compound  space group  case  expt.  method  volume [Å³/atom]
B3 aluminum arsenide  -  pressurized to 3 GPa  AlAs (F-43m) at ambient pressure: volume = 22.67 Å³/atom (diffraction)  DFT (PBEsol)  22.1
CdZn2O3  P63mc  +1.6% uniaxial strain along [0001]  -  DFT (PBEsol)  13.1
monoclinic ordered Si0.5Ge2.5N4  Pm  -  -  PET-OMat-S (machine-learned potential)  12.3
MoRu9  P-6m2  -1.5% biaxial strain in the (0001) plane  -  DFT (PBEsol)  13.2
cubic MgO (magnesium oxide)  Fm-3m  (111)-plane biaxial strain: -2.4%  unstrained MgO (Fm-3m): volume = 9.34 Å³/atom (diffraction)  rigid-ion Morse (force field)  9.2
rhombohedral NaTaO3 (sodium tantalate)  R3c  -  NaTaO3 (Pnma): volume = 11.74 Å³/atom (diffraction)  PET-OMat-S (machine-learned potential)  12.2
CsCl-type rubidium iodide  Pm-3m  -  RbI (Fm-3m): volume = 49.47 Å³/atom (diffraction)  SevenNet-l3i5+D3(BJ) (machine-learned potential)  42.2
monoclinic NiInSn  Cm  -  -  PET-OMat-S (machine-learned potential)  20.2
monoclinic Al2B3N3P2  Cm  pressurized to 20 GPa  -  DFT (r2SCAN)  9.3
monoclinic Pb2SnS2Se  Cm  -  -  DFT (PBE)  27.4
trigonal Sn2PtS4Se2  P-3m1  -  -  DFT (LDA)  20.7
trigonal In2PN  P3m1  pressurized to 2 GPa  -  DFT (PBEsol)  19.7